Simulation summary

Calculations on LaYCN₂O₂ (P3m1) with DFT-HSE06 yield a volume of 15.2 A^3/atom.
Calculations on Nb₂WMo₆ (C2/m) with DFT-PBEsol yield a volume of 15.8 A^3/atom.
With MACE-MPA-0 (machine-learned potential), we obtain for Pt₃Au₇ (Amm2) a volume of 17.2 A^3/atom.
Calculations on Ti2V2C3 (R3m) with DFT-r2SCAN yield a volume of 10.6 A^3/atom.
With DFT-PBEsol, we obtain for V₆NO (R3̄) a volume of 11.1 A^3/atom.
Calculations on Y₃Sc₃C₂ (C2/m) (C2/m order with 50% unlike pairs) with SevenNet-l3i5 (machine-learned potential) yield a volume of 22.6 A^3/atom.
With DFT-PBEsol, we obtain for lead orthostannate (Pb₂SnO₄) (I4/mmm) (at 12 GPa) a volume of 14.0 A^3/atom.
Calculations on SrPbBi₂ (P4/mmm) with r2SCAN+SOC yield a volume of 32.6 A^3/atom.
With PET-OMat-S (machine-learned potential), we obtain for La₃PbN₂ (I4/mmm) a volume of 24.9 A^3/atom.
Calculations on Mg2LaNbO6 (C2/m) with DFT-PBEsol yield a volume of 13.3 A^3/atom.
Calculations on Mn₂Al₃Ga₃ (C222) (-2.4% biaxial strain in the (001) plane) with DFT-PBEsol yield a volume of 13.3 A^3/atom.
Calculations on carbon dioxide (CO₂) (P4₂/mnm) with HSE06+D3 (remark: doubtful: two programs disagree under rVV10) yield a volume of 15.1 A^3/atom. Measurements on CO2 (Pa-3) find a volume of 14.82 Å³/atom (150 K, diffraction).
Calculations on orthorhombic tungstia (Pbcn) (-1% biaxial strain in the (001) plane) with r2SCAN+rVV10+SOC yield a volume of 13.0 A^3/atom. As measured, unstrained WO3 (P21/c) has a volume of 13.22 Å³/atom (diffraction).
With DFT-r2SCAN, we obtain for Mg₂Zn₂CdSe₄Te (Cm) (Cm order with 50% unlike pairs) a volume of 26.6 A^3/atom.
Calculations on Ge₃Si₃C₈ (R3m) with MACE-MPA-0 (machine-learned potential) yield a volume of 10.7 A^3/atom.
With PET-OMAD-S (machine-learned potential), we obtain for CaPdCuGa₂ (I4̄m2) (at 7.5 GPa) a volume of 16.4 A^3/atom.